Computed values

| crystal | symmetry | case | method | remark | result | measured |
|---|---|---|---|---|---|---|
| SnGe4Si7 | P3m1 | neutral silicon-site vacancy (site 2 of 7), 36-atom supercell, elemental reference states | HSE | doubtful: it includes the strain energy of another functional's geometry | formation enthalpy 1.47 eV | - |
| Gd2S3-type scandia | Pnma | - | HSE | - | V/N 10.3 Å³ per atom | Sc2O3 (Ia-3): volume = 11.92 Å³/atom (diffraction) |
| NaBH3 | P-1 | (010) surface, 12.7 Å film | HSE | - | calculated minimum direct band gap 5.327 eV | - |
| HfTi2Zn3 | P4/mmm | neutral zinc-on-titanium antisite, 24-atom supercell, elemental reference states | GGA-PBEsol | - | formation enthalpy 0.54 eV | - |
| La4Ga3Sn | Pmm2 | - | r2SCAN+D3(BJ)-ATM | - | N(E) within ~0.4 eV of E_F 0.856 states/eV per atom | - |
| chromium diarsenide (CrAs2) | Pnn2 | neutral copper interstitial, supercell size: 36 atoms | GGA-PBEsol | - | maximum host-atom displacement Δr_max 0.468 angstrom | - |
| Ti2CoCu3Al2 | Pm | neutral Ti vacancy (next to 4 Al, 6 Cu and 4 Ti), 32-atom cell | PBEsol+DMFT | - | largest long-lived d-shell local moment in the paramagnetic state 0.319 μ_B; maximum instantaneous local moment of a d shell 1.695 μ_B | - |
| NiAs-type titanium monoselenide | P6_3/mmc | aluminum-on-titanium substitution, 1/18 substitution | MS1 | doubtful: it includes the strain energy of another functional's geometry | energy of substitution 2.43 eV | - |
| hexagonal yttria | P-3m1 | gadolinium-on-yttrium substitution, 1/18 substitution | HSE | doubtful: it includes the strain energy of another functional's geometry | energy of substitution 0.43 eV | - |
| tin(II) sulfide (SnS) | P4/nmm | (110) surface plane, t_film = 8.8 Å | r²SCAN | - | calculated band-gap energy 0.93 eV | bulk SnS (phase not stated): band gap = 1.11 eV (single crystal, 77 K, indirect, infrared transmission) |
| scandium digermanide (ScGe2) | Cmcm | (100) surface plane, t_film = 5.8 Å | HSE | - | N(E) within ~0.2 eV of E_F 0.521 states/eV per atom | - |
| Cs2SnCl2I2 | I4/mmm | - | HSE | - | calculated band-gap energy 2.28 eV | optical gap = 2.62 eV |
| RuNi8 | I4/mmm | neutral ruthenium-on-nickel antisite (next to 11 Ni and 1 Ru), supercell size: 27 atoms | r2SCAN+rVV10 | - | N(E) within ~0.4 eV of E_F 0.988 states/eV per atom; spin polarisation near the Fermi level -44.96 %; maximum local spin moment 1.541 μ_B | - |
| MnCu2Ga | P4/mmm | lead-on-gallium substitution, 1/8 substitution | r²SCAN | - | energy of substitution 1.58 eV | - |
| cotunnite HfO2 | Pnma | W substituting for Hf, 1 in 8 | GGA-PBEsol | - | energy of substitution 6.54 eV | - |
| WCr7 | R-3m | - | r²SCAN | - | N(E) within ~0.4 eV of E_F 0.690 states/eV per atom | - |
| Hf2ZrNiPd3As4 | Cm | - | GGA-PBEsol | - | highest zone-center phonon frequency of the computed cell 248.1 1/cm; energy of mixing ΔE_mix (reference states: Hf2ZrNi4As4 and Hf2ZrPd4As4, both in space group I-42m) 2.855 meV atom⁻¹ | - |
| SiGe7N16 | R-3 | - | PET-OMat-S (machine-learned potential) | - | Voigt–Reuss–Hill shear modulus 235.1 GPa; VRH Young's modulus 536.4 GPa; highest zone-center phonon frequency of the computed cell 970.8 1/cm; energy of mixing ΔE_mix (reference states: SiN2 and GeN2, both in space group Pa-3) 11.02 meV atom⁻¹; Poisson's ratio (Voigt–Reuss–Hill average) 0.141; longitudinal wave speed c_L in a polycrystal 9.646 km/s | - |
| IrAg2NiAl4 | Fmm2 | - | vdW-DF2 | - | calculated band-gap energy 0.00 eV | - |
| PtPd3Cu3 | R-3 | neutral palladium-on-platinum antisite, 28-atom supercell, elemental reference states | HSE | doubtful: it includes the strain energy of another functional's geometry | formation enthalpy -0.03 eV | - |
| vanadium (V) | Im-3m | (111) surface plane, t_film = 12.0 Å | r2SCAN+D3(BJ) | - | N(E) within ~0.2 eV of E_F 1.605 states/eV per atom | - |
| Mg3MnN3 | P3 | neutral magnesium-on-manganese antisite, supercell size: 42 atoms | GGA-PBEsol | - | net μ_spin per cell 1 μ_B; maximum local spin moment 1.531 μ_B | - |
| (010)-oriented Rb2CaZn2Se4 surface | C2/m | t_film = 6.2 Å | BEEF-vdW | doubtful: it includes the strain energy of another functional's geometry | surface energy γ 0.54 J/m^2 | - |
| (110)-oriented ZrPdAg surface | I4mm | t_film = 9.8 Å | rev-vdW-DF2 | doubtful: it includes the strain energy of another functional's geometry | surface energy γ 1.61 J/m^2 | - |
| MnFe2Ni2 | R-3m | ruthenium-on-iron substitution, 1/14 substitution | r²SCAN | - | energy of substitution 0.42 eV | - |
| (10-10)-oriented Co2Ag surface | P-3m1 | t_film = 9.1 Å | DFT-LDA | - | N(E) within ~0.2 eV of E_F 1.073 states/eV per atom; spin polarisation near the Fermi level -65.30 %; maximum local spin moment 1.739 μ_B | - |
| Ta2Al | - | (101)-oriented slab, thickness ≈ 10 Å, Co substituted for the outermost Al | v2-sregTM | - | N(E) within ~0.2 eV of E_F 0.948 states/eV per atom | - |
| WMo2Cr | P4mm | (110) surface, 8.7 Å film | HSE | doubtful: it includes the strain energy of another functional's geometry | surface energy γ 3.43 J/m^2 | - |
| WNi3 | I4/mmm | neutral W vacancy, 36-atom cell, W-rich | r2SCAN+rVV10 | - | formation enthalpy 1.47 eV | - |
| La6Al2O | Fm-3m | neutral aluminum-on-lanthanum antisite, 36-atom supercell, elemental reference states | MACE-MPA-0 (machine-learned potential) | - | formation enthalpy 0.24 eV | - |
| NbMo3S4Se4 | - | iron-on-molybdenum substitution (next to 2 S and 4 Se) in a sheet, doped with 16.7% iron | r²SCAN | - | workfunction 5.34 eV | - |
| MnIr2Al4 | R-3m | - | GGA-PBEsol | - | second-order elastic constant C13 91.57 GPa; second-order elastic constant C33 289.7 GPa; second-order elastic constant C44 68.73 GPa; maximum local spin moment 3.078 μ_B; Poisson's ratio (Voigt–Reuss–Hill average) 0.295; longitudinal wave speed c_L in a polycrystal 5.612 km/s | - |